Simulation summary

[rVV10] PNiSe3 (space group C2/m), under 4.5 GPa: calculated band-gap energy = 0.00 eV; vs experimental value: PNiSe3 (C2/m) at ambient pressure: optical gap = 1.2 eV
[r²SCAN+rVV10] MoO3 (space group Cmcm): V/N = 12.2 Å³/atom; vs experimental value: MoO3 (Pnma): volume = 12.69 Å³/atom (diffraction)